First-principles data

Experiment gives GeSe (Pnma) a volume of 22.91 Å³/atom (diffraction). Within rev-vdW-DF2, α-GeSe (Pnma, #62) is found to have a volume of 23.4 Å^3/atom.
Li2PtH6 (Fm-3m) was studied in r2SCAN, where its volume equals 8.3 Å^3/atom.